BiInRb2I6 in R3, under 1 GPa
functional: LDA
calculated smallest direct gap: 0.606 eV

Sc3AsS2Se4 in Cm, [010] axis strained uniaxially by +0.75%
functional: r²SCAN
calculated smallest direct gap: 1.248 eV

Cu2HgSiS2Se2 in Fmm2
functional: PBEsol
calculated smallest direct gap: 0.344 eV

CdSiPAs in I2_12_12_1
functional: r2SCANh
calculated smallest direct gap: 1.960 eV

Ga2BSb3 in Imm2
functional: LDA
remark: doubtful: the gap is so narrow that the bands may be crossed or inverted
calculated smallest direct gap: 0.142 eV

Nb2Mg2O7 in C2/m
functional: HSE06
calculated smallest direct gap: 5.277 eV

WSSe in R3m
functional: DD-RSH-CAM
calculated smallest direct gap: 2.215 eV
measured: WSSe (alloy, P63/mmc): optical gap 1.77 eV (1 layer, micro-photoluminescence peak)

AlGa2ScN4 in Pmm2, ε = +3% along [100], all other strain components zero
functional: optB88-vdW
calculated smallest direct gap: 2.636 eV

Lu2O2S in P-3m1, on the lattice of Sc2O2S
functional: WC
calculated smallest direct gap: 3.219 eV
measured: unstrained Lu2O2S (P-3m1): band gap 4.48 eV (powder, diffuse reflectance)

LuTaSe4 in P2/c, -3% uniaxial strain along [010], other dimensions held
functional: HSE06
calculated smallest direct gap: 1.269 eV
energy relative to the unstrained cell: 7.110 meV/atom
uniaxial stress, positive in tension: -3.254 GPa

tellurium disulfide in C2
functional: M05-2X
calculated smallest direct gap: 4.876 eV

BaSeBr in Immm, with the lattice vectors of BaSeI
functional: PBE0
calculated smallest direct gap: 3.784 eV